Computed values

| Formula | Symmetry | Case | Theory | Remark | Result | experimental value |
|---|---|---|---|---|---|---|
| TiRh2Al | P4/mmm | - | RPBE | - | average volume per atom 15 Å³ per atom | - |
| BaSrHfTiO6 | Cm, No. 8 | +2% uniaxial strain along [001] | DFT (r2SCAN) | - | strain-induced change in total energy 4.239 meV atom⁻¹; uniaxial tensile stress (negative in compression) 5.325 GPa | - |
| InGa2AlSb4 | R3m | +2% biaxial strain in the (11-20) plane, other dimensions held | PET-OMAD-S (machine-learned potential) | - | strain-induced change in total energy 8.150 meV atom⁻¹; mean in-plane stress (negative in compression) 2.066 GPa | - |
| HfTaSi | Amm2, No. 38 | +3% uniaxial strain along [010] | DFT (PBE) | - | average volume per atom 18 Å³ per atom | - |
| Ga3AlN4 | P3m1, No. 156 | at 20 GPa | PET-MAD-S 1.6 (machine-learned potential) | - | average volume per atom 10 Å³ per atom | - |
| rock-salt PbSe | Fm-3m | - | DFT (PBE) | - | average volume per atom 30 Å³ per atom | volume = 28.67 Å³/atom (298 K, diffraction) |
| AgBiSeTe | R3m | +2.4% biaxial strain in the (11-20) plane | DFT (PBEsol) | doubtful: the k-points may have missed a band edge, or a crossing of bands | effective mass of electrons 0.37 m0 | - |
| Sb2RuFeO6 | R3, No. 146 | - | PET-OMat-S (machine-learned potential) | - | c44 14.58 GPa | - |